Q: What does r2SCAN meta-GGA give for TeO<sub>2</sub> (space group C2) (remark: doubtful: it relaxed to a cell whose proportions differ from the given one's by over 8%)?
A: The atomic volume is 15.7 Å3/atom.
Experimentally, TeO2 (P41212) has a volume of 14.70 Å³/atom (diffraction).

Task: estimate the DFT (PBEsol) result for rhombohedral LaAlO<sub>3</sub> (under uniaxial strain of +1.6% in the [0001] direction).
Answer: atomic volume 10.9 Å3/atom
As measured, unstrained LaAlO3 (R-3c) has a volume of 10.85 Å³/atom (diffraction).

Task: estimate the r2SCAN meta-GGA result for NbVIr<sub>2</sub> (space group P4/mmm).
Answer: atomic volume 14.7 Å3/atom

Q: What does r2SCAN meta-GGA give for GaAl2As2Sb (space group I-4m2)?
A: The atomic volume is 25.0 Å3/atom.

Q: What does r2SCAN+D3(BJ) give for GeBiTe<sub>2</sub>Se (space group C2) (+0.5% (001) biaxial strain)?
A: The atomic volume is 32.5 Å3/atom.

Task: estimate the HSE06+D3 result for H2HgF4 (space group C2/m) (at 1.5 GPa).
Answer: atomic volume 11.2 Å3/atom

Q: What does HSEsol+SOC give for InGa<sub>3</sub>P<sub>3</sub>Sb (space group P3m1) (+0.8% (11-20) biaxial strain)?
A: The atomic volume is 23.4 Å3/atom.

Task: estimate the r2SCAN meta-GGA result for anatase TiO<sub>2</sub>.
Answer: atomic volume 11.5 Å3/atom
In the lab, it shows a volume of 12.01 Å³/atom (diffraction).

Q: What does rVV10 give for PdGeS2Se (space group C2/m)?
A: The atomic volume is 23.1 Å3/atom.

Task: estimate the r2SCAN meta-GGA result for V9Ti2Re (space group Cmmm) (+2% biaxial strain in the (010) plane).
Answer: atomic volume 14.1 Å3/atom

Q: What does r2SCAN meta-GGA give for TiCu<sub>2</sub>Ga (space group F-43m)?
A: The atomic volume is 13.4 Å3/atom.

Task: estimate the HSE06 hybrid DFT result for Ta<sub>2</sub>Mn (space group P2<sub>1</sub>/m).
Answer: atomic volume 15.6 Å3/atom

Task: estimate the AM05 result for V<sub>2</sub>ZnN (space group P6<sub>3</sub>/mmc).
Answer: atomic volume 11.4 Å3/atom

Task: estimate the DFT (PBEsol) result for MgZnSi (space group F-43m).
Answer: atomic volume 17.5 Å3/atom

Task: estimate the DFT (PBEsol) result for PdCoO<sub>2</sub> delafossite (-0.8% (10-10) biaxial strain).
Answer: atomic volume 10.0 Å3/atom

Q: What does mBEEF give for Cd<sub>2</sub>SeTe (space group R3m)?
A: The atomic volume is 32.3 Å3/atom.

Task: estimate the MS-B86bl result for CaNiSn<sub>3</sub> (space group I4mm).
Answer: atomic volume 23.9 Å3/atom

Q: What does HSE03+SOC give for LaSc<sub>2</sub>Zn (space group P4mm)?
A: The atomic volume is 25.8 Å3/atom.

Q: What does WC give for Sr<sub>4</sub>SnTe<sub>5</sub> (space group I4/mmm) (under uniaxial strain of +1.5% in the [001] direction)?
A: The atomic volume is 35.8 Å3/atom.

Task: estimate the HSE06 hybrid DFT result for In3Al2P4Sb (space group R3m).
Answer: atomic volume 25.1 Å3/atom

Q: What does r2SCAN meta-GGA give for CaLa<sub>2</sub>Ir (space group R3m) (under 4 GPa)?
A: The atomic volume is 32.9 Å3/atom.

Q: What does PET-OMAD-S (machine-learned potential) give for VWSb<sub>4</sub> (space group Cm)?
A: The atomic volume is 20.6 Å3/atom.

Q: What does r2SCAN meta-GGA give for Lu3ScS3O4 (space group Amm2)?
A: The atomic volume is 15.4 Å3/atom.

Task: estimate the r2SCAN meta-GGA result for SrSnHgO2I2 (space group Cm).
Answer: atomic volume 25.9 Å3/atom